Simulation summary

[DFT-PBEsol] TaRuCoAl [P4mm, No. 99]: unit-cell parameter a = 3.069 Å, cell length c = 5.791 Å, density = 11.20 g cm⁻³, mean nearest-neighbour distance = 2.587 Å
[DFT-r2SCAN] Sn6Si3Ge [R3m], at 1.5 GPa: unit-cell parameter a = 4.310 Å, cell length c = 52.85 Å, density = 5.092 g cm⁻³, mean nearest-neighbour distance = 2.571 Å, shortest Si nearest-neighbour distance = 2.389 Å, longest Si–X distance (X = first-shell neighbor) = 2.621 Å
[DFT-r2SCAN] NaAg3HfS4 [P-43m]: unit-cell parameter a = 6.108 Å, density = 4.761 g cm⁻³, mean nearest-neighbour distance = 2.520 Å, Ag–neighbour distance averaged over the 4 closest atoms = 2.577 Å
[DFT-r2SCAN] WZ aluminum arsenide, -1.2% uniaxial strain along [0001]: unit-cell parameter a = 4.013 Å, cell length c = 6.508 Å, density = 3.728 g cm⁻³, mean nearest-neighbour distance = 2.450 Å, shortest As nearest-neighbour distance = 2.450 Å, longest As–X distance (X = first-shell neighbor) = 2.453 Å [experimental value: unstrained AlAs (F-43m): density 3.73 g/cm³ (300 K)]
[DFT-r2SCAN] cobalt monosilicide (CoSi) [Pnma, No. 62], -2.4% biaxial strain in the (001) plane: unit-cell parameter a = 5.124 Å, cell parameter along the b axis = 2.824 Å, cell length c = 6.101 Å, density = 6.548 g cm⁻³, mean nearest-neighbour distance = 2.247 Å, shortest Co nearest-neighbour distance = 2.247 Å [experimental value: unstrained CoSi (FeSi type, P213): density 6.571 g/cm³ (X-ray)]
[r2SCAN+D3(BJ)] PdSe2Br2Cl4 [P-1, No. 2]: unit-cell parameter a = 4.760 Å, cell length c = 8.519 Å, density = 3.693 g cm⁻³, mean nearest-neighbour distance = 2.256 Å, shortest Cl nearest-neighbour distance = 2.164 Å, longest Cl–X distance (X = first-shell neighbor) = 2.316 Å
[DFT-r2SCAN] GaAl2P3 [I-4m2, No. 119], at 0.5 GPa: unit-cell parameter a = 3.859 Å, cell length c = 16.35 Å, density = 2.954 g cm⁻³, mean nearest-neighbour distance = 2.361 Å, shortest P nearest-neighbour distance = 2.360 Å, longest P–X distance (X = first-shell neighbor) = 2.364 Å
[DFT-r2SCAN] ordered Sc0.25In0.5Al0.25N [Amm2, No. 38], at 12 GPa: unit-cell parameter a = 3.327 Å, cell parameter along the b axis = 6.774 Å, cell length c = 9.234 Å, density = 5.707 g cm⁻³, mean nearest-neighbour distance = 1.965 Å, shortest Sc nearest-neighbour distance = 2.011 Å
[DFT-HSE06] BaSrCrTaO6 [F-43m, No. 216], at 2 GPa (remark: not the ground state): unit-cell parameter a = 7.934 Å, density = 7.365 g cm⁻³, mean nearest-neighbour distance = 2.144 Å, shortest O nearest-neighbour distance = 1.978 Å, longest O–X distance (X = first-shell neighbor) = 1.989 Å, relative volume variation = -1.079 %
[DFT-r2SCAN] Mg4PtCu [I422, No. 97]: unit-cell parameter a = 6.404 Å, cell length c = 5.310 Å, density = 5.426 g cm⁻³, mean nearest-neighbour distance = 2.698 Å
[DFT-PBEsol] TiAg3 [P63/mmc]: unit-cell parameter a = 5.774 Å, cell length c = 4.615 Å, density = 9.261 g cm⁻³, mean nearest-neighbour distance = 2.840 Å, shortest Ag nearest-neighbour distance = 2.840 Å, longest Ag–X distance (X = first-shell neighbor) = 2.905 Å
[DFT-PBEsol] NiGaO3 [P63/mmc, No. 194], -0.5% biaxial strain in the (11-20) plane: unit-cell parameter a = 3.126 Å, cell length c = 11.54 Å, density = 5.971 g cm⁻³, mean nearest-neighbour distance = 1.918 Å, shortest O nearest-neighbour distance = 1.809 Å, longest O–X distance (X = first-shell neighbor) = 2.018 Å
[DFT-r2SCAN] B-vanadium pentoxide: unit-cell parameter a = 11.85 Å, cell parameter along the b axis = 4.647 Å, cell length c = 5.343 Å, density = 4.230 g cm⁻³, mean nearest-neighbour distance = 1.689 Å, lattice parameter β (conventional cell) = 103.8 deg [experimental value: a = 11.972, b = 4.702, c = 5.325 Å (powder, X-ray diffraction, on the paper's own axes); V2O5 (shcherbinaite, Pmmn): density 3.36 g/cm³ (synthetic)]
[DFT-r2SCAN] vanadium diphosphide (VP2) [C2/m, No. 12], -0.8% uniaxial strain along [001]: unit-cell parameter a = 8.406 Å, cell parameter along the b axis = 3.116 Å, cell length c = 7.100 Å, density = 4.611 g cm⁻³, mean nearest-neighbour distance = 2.368 Å, shortest V nearest-neighbour distance = 2.415 Å [experimental value: VP2 (C2/m): a = 8.463, b = 3.105, c = 7.169 Å (Rietveld refinement of powder XRD, on the paper's own axes); unstrained VP2 (C2/m): density 4.557 g/cm³ (X-ray)]
[DFT-r2SCAN] ordered Hf0.5Zr0.5O2 [Pmn21, No. 31], -1.5% uniaxial strain along [100]: unit-cell parameter a = 3.283 Å, cell parameter along the b axis = 5.579 Å, cell length c = 6.508 Å, density = 9.296 g cm⁻³, mean nearest-neighbour distance = 2.145 Å, shortest Hf nearest-neighbour distance = 2.118 Å
[DFT-r2SCAN] TiCuB [Cmcm, No. 63], -2.25% biaxial strain in the (001) plane: unit-cell parameter a = 3.179 Å, cell parameter along the b axis = 12.94 Å, cell length c = 3.048 Å, density = 6.474 g cm⁻³, mean nearest-neighbour distance = 2.090 Å, shortest B nearest-neighbour distance = 1.766 Å
[DFT-r2SCAN] FePt2Rh [I-4m2, No. 119], at 4 GPa: unit-cell parameter a = 3.843 Å, cell length c = 7.629 Å, density = 16.18 g cm⁻³, mean nearest-neighbour distance = 2.707 Å, average distance from the Pt site to its 12 nearest neighbors = 2.711 Å
[DFT-r2SCAN] Hg2ZnSeTe2 [Imm2], at 1.5 GPa: unit-cell parameter a = 4.371 Å, cell parameter along the b axis = 4.408 Å, cell length c = 18.71 Å, density = 7.377 g cm⁻³, mean nearest-neighbour distance = 2.649 Å, shortest Se nearest-neighbour distance = 2.505 Å
[DFT-PBEsol] ZrTi5O3 [P31m, No. 157]: unit-cell parameter a = 5.215 Å, cell length c = 4.805 Å, density = 5.554 g cm⁻³, mean nearest-neighbour distance = 2.097 Å
[DFT-r2SCAN] pyrite-type GeN2 [Pa-3, No. 205]: unit-cell parameter a = 4.678 Å, density = 6.529 g cm⁻³, mean nearest-neighbour distance = 1.639 Å, shortest Ge nearest-neighbour distance = 2.009 Å, longest Ge–X distance (X = first-shell neighbor) = 2.009 Å [experimental value: a = 4.67 Å]
[DFT-r2SCAN] YNi4Ge [Cmmm, No. 65]: unit-cell parameter a = 5.005 Å, cell parameter along the b axis = 8.290 Å, cell length c = 3.969 Å, density = 7.994 g cm⁻³, mean nearest-neighbour distance = 2.475 Å
[DFT-r2SCAN] CsAcF4 [P4/mmm, No. 123], +3% uniaxial strain along [001]: unit-cell parameter a = 4.229 Å, cell length c = 7.208 Å, density = 5.616 g cm⁻³, mean nearest-neighbour distance = 2.619 Å, shortest F nearest-neighbour distance = 2.531 Å, longest F–X distance (X = first-shell neighbor) = 3.060 Å
[DFT-r2SCAN] In3BN2P2 [P-4m2, No. 115]: unit-cell parameter a = 3.553 Å, cell length c = 10.63 Å, density = 5.510 g cm⁻³, mean nearest-neighbour distance = 2.133 Å, shortest B nearest-neighbour distance = 2.069 Å, longest B–X distance (X = first-shell neighbor) = 2.069 Å
[DFT-r2SCAN] ordered MgSe0.5Te0.5 [R3m, No. 160]: unit-cell parameter a = 4.379 Å, cell length c = 21.52 Å, density = 3.556 g cm⁻³, mean nearest-neighbour distance = 2.631 Å, shortest Mg nearest-neighbor distance = 2.572 Å
[DFT-HSE06] BeCd3S2Se2 [R3m]: unit-cell parameter a = 4.068 Å, cell length c = 40.46 Å, density = 4.882 g cm⁻³, mean nearest-neighbour distance = 2.417 Å
[DFT-r2SCAN] ordered InGa0.5Al0.5O3 [P-6m2, No. 187], +1.6% biaxial strain in the (0001) plane: unit-cell parameter a = 3.345 Å, cell length c = 11.80 Å, density = 6.133 g cm⁻³, mean nearest-neighbour distance = 1.966 Å, shortest In nearest-neighbour distance = 2.195 Å, longest In–X distance (X = first-shell neighbor) = 2.196 Å
[DFT-r2SCAN] AgCuIn2Te4 [I-42m], -1% biaxial strain in the (001) plane: unit-cell parameter a = 6.307 Å, cell length c = 12.82 Å, density = 5.936 g cm⁻³, mean nearest-neighbour distance = 2.662 Å, shortest Cu nearest-neighbour distance = 2.574 Å, longest Cu–X distance (X = first-shell neighbor) = 2.574 Å
[DFT-HSE06] Sr2Li2HfSe5 [C2/m], -0.5% biaxial strain in the (001) plane: unit-cell parameter a = 13.68 Å, cell parameter along the b axis = 4.034 Å, cell length c = 10.21 Å, density = 5.199 g cm⁻³, mean nearest-neighbour distance = 2.656 Å, shortest Sr nearest-neighbour distance = 3.067 Å
[DFT-r2SCAN] LaAgZn2 [R-3m, No. 166]: unit-cell parameter a = 4.454 Å, cell length c = 15.27 Å, density = 7.169 g cm⁻³, mean nearest-neighbour distance = 2.782 Å
[DFT-r2SCAN] Fe4HfSi3 [P4/mmm, No. 123], -3% biaxial strain in the (001) plane: unit-cell parameter a = 3.870 Å, cell length c = 5.866 Å, density = 9.186 g cm⁻³, mean nearest-neighbour distance = 2.391 Å, shortest Fe nearest-neighbour distance = 2.352 Å, longest Fe–X distance (X = first-shell neighbor) = 3.192 Å
[DFT-r2SCAN] PtNiCu6 [P4/mmm]: unit-cell parameter a = 3.635 Å, cell length c = 7.166 Å, density = 11.14 g cm⁻³, mean nearest-neighbour distance = 2.514 Å
[DFT-r2SCAN] PbSnSSe [P2/m, No. 10]: unit-cell parameter a = 7.349 Å, cell parameter along the b axis = 4.242 Å, cell length c = 7.351 Å, density = 6.718 g cm⁻³, mean nearest-neighbour distance = 2.983 Å, lattice parameter β (conventional cell) = 109.5 deg